Computed values

Q: What does r2SCAN meta-GGA give for LiIBr2 in P6_3/mmc, hexagonal (-1% axial strain in the [1-100] direction) (remark: doubtful)?
A: The mean electronic relative permittivity is 4.463 and the long-wavelength refractive index (mean over directions) is 2.113.

Task: estimate the mTASK result for ordered K0.5Na0.5CuSe in P-3m1, trigonal.
Answer: mean electron mass 0.18 electron masses

Task: estimate the r2SCAN+rVV10 result for Nb2FePtSn2 in I-42d, tetragonal ((100) biaxial strain, ε = -1.5%).
Answer: energy relative to the unstrained cell 8.021 meV/atom and mean in-plane stress, positive in tension -4.635 GPa

Q: What does DFT (PBEsol) give for YFe2Ge2 in I4/mmm, tetragonal (remark: doubtful)?
A: The lattice constant c is 9.994 Å.
In the lab, it shows a = 3.968, c = 10.463 Å (ThCr2Si2-type tetragonal, X-ray powder diffraction refinement).

Q: What does PET-OMAD-S (machine-learned potential) give for WP2 in Cmc2_1, orthorhombic ((001) biaxial strain, ε = +1%)?
A: The volume is 14.7 Å³ per atom.
When unstrained WP2 (Cmc21) is measured, the volume is 14.64 Å³/atom (diffraction).

Q: What does DFT (PBEsol) give for Cu2ZnGeSe3Te in Cm, monoclinic?
A: The density of states within about 0.2 eV of the Fermi level is 0.072 states/eV per atom.

Task: estimate the r2SCAN+D3(BJ) result for HP1-SiS2 in P2_1/c, monoclinic.
Answer: volume 22.8 Å³ per atom
In experiments on SiS2 (I-42d), the volume is 21.34 Å³/atom (diffraction).

Q: What does MACE-MPA-0 (machine-learned potential) give for Y2PdAg in Fm-3m?
A: The lowest optical phonon at the zone centre (negative if imaginary) is 40.45 cm⁻¹.

Task: estimate the DFT (PBEsol) result for arsenopyrite-type IrN2 (-1.2% axial strain in the [010] direction).
Answer: volume 9.0 Å³ per atom

Q: What does HISS give for Bi4AsPSe3S in Cm, monoclinic?
A: The volume is 27.1 Å³ per atom.

Task: estimate the DFT (PBEsol) result for V9Ti2Re in Cmmm (+3% biaxial strain in the (010) plane, other dimensions held).
Answer: density of states within about 0.4 eV of the Fermi level 1.544 states/eV per atom, energy relative to the unstrained cell 29.87 meV/atom and mean in-plane stress, positive in tension 10.73 GPa

Q: What does PET-MAD-S 1.6 (machine-learned potential) give for Cu3VS2Te2 in Cmm2?
A: The shear modulus (Hill average) is 23.62 GPa, the Young's modulus (Hill average) is 59.69 GPa, the Poisson's ratio (Hill average) is 0.264, the longitudinal speed of sound in a polycrystal is 3.773 km/s, the transverse speed of sound in a polycrystal is 2.138 km/s and the elastic Debye temperature is 250.6 K.

Task: estimate the PET-OMAD-S (machine-learned potential) result for Zr2MgAl in Cmmm.
Answer: lowest optical phonon at the zone centre (negative if imaginary) 74.04 cm⁻¹

Task: estimate the PET-OMAD-S (machine-learned potential) result for Pb3GeS3Se in Pmmm, orthorhombic (lattice fixed to that of SnPb3S3Se).
Answer: lowest optical phonon at the zone centre (negative if imaginary) -141.5 cm⁻¹

Q: What does r2SCAN meta-GGA give for CaNiLiGa in R3m, rhombohedral?
A: The lowest optical phonon at the zone centre (negative if imaginary) is 128.5 cm⁻¹.

Task: estimate the HSEsol result for AgInSe2 in R-3m, rhombohedral (-1.5% axial strain in the [1-100] direction).
Answer: volume 21.7 Å³ per atom
As measured, unstrained AgInSe2 (I-42d) has a volume of 27.27 Å³/atom (diffraction).

Q: What does r2SCAN meta-GGA give for InAlTe3 in Cc, monoclinic (remark: without LO-TO splitting)?
A: The top optical phonon is 345 cm⁻¹.

Task: estimate the r2SCAN+D3(BJ) result for Bi2STeCl2 in P3m1, trigonal (+2% strain along [0001], no Poisson relaxation).
Answer: lowest optical phonon at the zone centre (negative if imaginary) 17.65 cm⁻¹

Task: estimate the PBEsol+D3 result for RbKCaSnO4 in P2/m, monoclinic ((001) biaxial strain, ε = -1.5%).
Answer: energy relative to the unstrained cell 4.408 meV/atom and mean in-plane stress, positive in tension -3.240 GPa

Q: What does HLE17 give for ordered CsAgSe0.5Te0.5 in P4mm, tetragonal (lattice fixed to that of Cs2Na2SeTe)?
A: The theoretical band gap is 1.79 eV.

Q: What does BEEF-vdW give for Rh2ZnGe in P4/mmm, tetragonal?
A: The density of states within about 0.2 eV of the Fermi level is 0.403 states/eV per atom and the mean Fermi velocity is 4.154 10⁵ m/s.

Q: What does r2SCAN meta-GGA give for CaYTeSe in R3m, rhombohedral?
A: The theoretical band gap is 0.00 eV.

Q: What does DFT-LDA give for MoRh6Sn in P4/mmm, tetragonal?
A: The energy of formation is -0.30 eV per atom.

Q: What does MACE-MPA-0 (machine-learned potential) give for ordered GaAs0.4Sb0.6 in R3m, rhombohedral (remark: without LO-TO splitting)?
A: The top optical phonon is 229 cm⁻¹.